[PET-OMat-S (machine-learned potential)] Pb6SSe3Te2 (Pm, No. 6), +1.5% strain applied along the [001] axis: energy relative to the unstrained structure = 0.530 meV per atom, uniaxial stress σ (positive in tension) = 0.364 GPa
[GFN1-xTB (tight binding)] ordered Sn0.25Si0.75 (P3m1, No. 156), cell parameters taken from GeSi3: elastic tensor component C11 = 144.0 GPa, elastic tensor component C12 = 87.94 GPa, elastic tensor component C13 = 75.68 GPa, elastic tensor component C33 = 183.5 GPa, elastic tensor component C44 = -2.54 GPa
[HSE03] AsP3 (Cm, No. 8) (remark: doubtful: the step to a band edge, which was taken from another method's bands, may not hold here): calculated band gap = 0.5 eV
[PBEsol] YBiIn2O6 (P-3m1): calculated band gap = 1.3 eV
[HSE06@PBE] ordered Mg0.5Zn0.5Br2 (P2/m, No. 10): calculated band gap = 4.5 eV
[PBEsol] HfO6Pb2Sn (I4mm, No. 107), under an applied pressure of 6 GPa: atomic volume = 13 Å³ per atom
[optB86b-vdW] BiSbSe2Te, freestanding sheet, biaxial strain ε_∥ = -2%: calculated smallest direct gap = 1.208 eV
[rSCAN] Nb2TiO6 (P-3m1): calculated band gap = 0.0 eV
[GFN1-xTB (tight binding)] SnGe (Pmma), +2.25% shear strain between [100] and [010]: lowest optical phonon frequency at Γ (imaginary shown as negative) = 23.13 cm-1
[PBEsol] CGe3Si3 (Cm, No. 8), -2% strain applied along the [001] axis: length of lattice vector a = 12.37 angstrom, b lattice parameter = 3.703 angstrom, cell length c = 10.95 angstrom, mass density = 4.174 g/cm3, mean nearest-neighbor separation = 2.133 angstrom, smallest first-neighbour distance of silicon = 1.915 angstrom
[rigid-ion Morse (force field)] manganese metagermanate (R3c, No. 161) (remark: doubtful; without LO-TO splitting): maximum zone-center phonon frequency (no LO-TO splitting) = 939 cm-1
[PET-MAD-S 1.6 (machine-learned potential)] rock-salt ScN (Fm-3m), +1.6% biaxial strain in the (001) plane (remark: without LO-TO splitting): maximum zone-center phonon frequency (no LO-TO splitting) = 388 cm-1 [lab value: ScN (Fm-3m): highest zone-centre phonon 340.7 cm⁻¹ (film, spectroscopic ellipsometry)]